First-principles data

Compound  Space group  Case  Theory  Volume [Å³/atom]  measured
In₄P₃As  Amm2  +2% uniaxial strain along [001]  GFN1-xTB (tight binding)  27.0  -
Co₃Ag  Pmmm  -1.5% biaxial strain in the (001) plane  PBEsol  12.0  -
Pb₂ZnCl₆  I4/mmm  -  LDA  22.1  -
HfW2TiO8  Cmm2  -1.5% biaxial strain in the (001) plane  PBE  11.5  -
CuAlTi2O6  R3  -1.5% biaxial strain in the (0001) plane  r2SCAN  9.6  -
Bi₂O₂Se  I4/mmm  -  PBE  19.5  volume 18.49 Å³/atom (diffraction)
GaAl2N2As  P3m1  -  PET-OMat-S (machine-learned potential)  14.1  -
eta-Hf3N2  R-3m  -  LDA  13.3  -